Simulation summary

When CBr4 in Cmc21 is calculated with SevenNet-0+D3(BJ) (machine-learned potential) (remark: doubtful: it relaxed to a cell whose proportions differ from the given one's by over 8%), the volume per atom is 28.4 Å3/atom. When CBr4 (C2/c) is measured, the volume is 31.88 Å³/atom (diffraction).

When O3SnZr in Amm2 is calculated with PBEsol, the volume per atom is 14.2 Å3/atom.

When Mg4SSe2Te in C222 (C222 ordering) is calculated with HSE06, the volume per atom is 26.9 Å3/atom.

When LaP2Ta in R-3m is calculated with PET-MAD-S 1.6 (machine-learned potential), the volume per atom is 20.5 Å3/atom.